With r2SCAN meta-GGA, we obtain for BaGe4O9 (P321) an average volume per atom of 13.3 Å3/atom. In the lab, BaGe4O9 (P3) shows a volume of 13.17 Å³/atom (diffraction). Calculations on NbTaB₂ (Amm2) with r2SCAN meta-GGA yield a G-modulus of 220 GPa and an elastic modulus of 525 GPa.